Calculated properties

- MnBr2 [C2/m], +1.6% biaxial strain in the (001) plane: r2SCAN+rVV10 first-shell Br bond distance (max.) 2.701 Å, lattice strain Δd/d_0 of the (001) planes -1.138 %
- TiHfCN [R3m], -1% [11-20] uniaxial strain: DFT-PBE V/N 11 A^3/atom
- Al2NP [P3m1], (0001)-plane biaxial strain: -1.2%: DFT-PBE V/N 15 A^3/atom
- VTeSe, 2D sheet: DFT-PBE (remark: without LO-TO splitting) highest optical phonon frequency at Γ 315 cm⁻¹
- hafnium oxide [Pca2_1], -1% [100] uniaxial strain: DFT-PBEsol static ε_r 21; vs experimental value: HfO2 (orthorhombic ferroelectric, Pca21): static permittivity = 30 (approximate value, polycrystalline film)
- Ti3TaSi4 [Pmmm]: DFT-PBEsol cell length a 3.557 Å, b lattice parameter 4.310 Å, cell parameter along the c axis 7.555 Å, crystal density 6.263 g/cm³, mean nearest-neighbour (NN) spacing 2.586 Å, minimum distance from Ta to its nearest neighbors 2.622 Å
- WMoSTe3 [P3m1], (0001)-plane biaxial strain: -2%: mBJ calculated band-gap energy 0.5 eV
- terbium monotelluride [P-6m2]: DFT-PBE net spin moment 3.1 μ_B/atom
- face-centered cubic palladium: WC V/N 15 A^3/atom; vs experimental value: volume = 14.75 Å³/atom (diffraction)
- Na2BiVO6 [R3]: DFT-PBE V/N 12 A^3/atom
- MoSSe [P-6m2], (0001)-plane biaxial strain: -0.75%: PET-OMat-S+D3(BJ) (machine-learned potential) V/N 18 A^3/atom
- Ga3AlB2N6 [Cm]: DFT (LDA) calculated E_g^dir 2.938 eV
- Ti6CN5 [C2/m], +2.25% biaxial strain in the (100) plane, other dimensions held: LAK calculated band-gap energy 0.0 eV
- Al4Se3S [P3m1]: PBE+D3(BJ) average electron effective mass 0.48 m0
- SrPbRu2O6 [Amm2], (001)-plane biaxial strain: +0.8%: MACE-MPA-0 (machine-learned potential) total energy per atom referenced to zero strain 1.062 meV atom⁻¹, half-trace of the in-plane stress tensor (compression negative) 1.667 GPa
- WC-type zirconium monosulfide [P-6m2]: DFT-PBE V/N 18 A^3/atom; vs experimental value: ZrS (P4/nmm): volume = 19.88 Å³/atom (diffraction)